Calculations on InLa₂Sn₂ in P4/mbm with r²SCAN yield a theoretical density of 6.85 g/cm³, a cohesive energy of 4.15 eV atom⁻¹ and a DOS at EF of 0.552 per eV per atom.
Calculations on AcAuN in P2₁/c with r2SCAN+rVV10 yield a magnetization M of 0.00 Bohr magnetons per atom.
With r²SCAN, we obtain for As₂OSr₄ in I4/mmm a magnetization M of 0.00 Bohr magnetons per atom.
With PBEsol+DMFT at 600 K, paramagnetic, we obtain for 4H-BaMnO3 in P63/mmc a largest equal-time local moment along one axis in DMFT of 3.15 μ_B, a largest long-lived local moment of the paramagnet along a single axis from dynamical mean-field theory of 2.9 μ_B and a paramagnetic DFT+DMFT gap of 1.8 eV.
With r2SCAN+rVV10, we obtain for AgSbSe₃Tl₂ in P2₁3 a theoretical density of 6.96 g/cm³, an energy above the convex hull of competing phases of 57 meV per atom and a cohesive energy of 2.98 eV atom⁻¹.
In the lab, Fe4P12Y (Im-3) shows a band gap of 0 eV (filled skutterudite, a metal, no gap). Calculations on Fe₄P₁₂Y in Im3̄ with r²SCAN yield a calculated band gap of 0.00 eV.
Experimentally, Cu3PS3Se (Pmn21) has a band gap of 2.06 eV (photoelectrochemical analysis). Calculations on Cu₃PS₃Se in Pmn2₁ with HSE yield a calculated band gap of 2.15 eV.
Calculations on Li3GaAs2 in I-42d with r²SCAN yield a theoretical density of 3.72 g/cm³, an energy above the convex hull of competing phases of -29 meV per atom and a cohesive energy of 2.95 eV atom⁻¹.